Simulation summary

C4H12Br6O4Ta2 (P-1), at 0.5 GPa by HSE06+D3(BJ) -> volume 13.9 Å³ per atom [observed: C4H12Br6O4Ta2 (P-1) at ambient pressure: volume = 14.38 Å³/atom (100 K, diffraction)]
monoclinic GeMg3O8Sn4 (Pm), at 3 GPa by SCAN+rVV10 -> volume 14.7 Å³ per atom
YbScRh2Te2 (P-4m2), -0.5% biaxial strain in the (001) plane by r²SCAN -> volume 21.4 Å³ per atom
tetragonal AlAuSe4Si (I-4) by GGA-PBEsol -> volume 23.4 Å³ per atom
β-aluminium titanate, +2% uniaxial strain along [001] by r²SCAN -> volume 10.3 Å³ per atom
rhombohedral Cl6GaSb (R-3) by r²SCAN -> volume 24.4 Å³ per atom [observed: Cl6GaSb (P21/c): volume = 29.48 Å³/atom (diffraction)]
tetragonal AgCrPd2 (P4/mmm) by PET-OMat-S (machine-learned potential) -> volume 15.6 Å³ per atom
orthorhombic AgHgIS (Pmma) by GGA-PBEsol (remark: doubtful: it relaxed to a cell whose proportions differ from the given one's by over 8%) -> volume 28.1 Å³ per atom [observed: volume = 29.06 Å³/atom (diffraction)]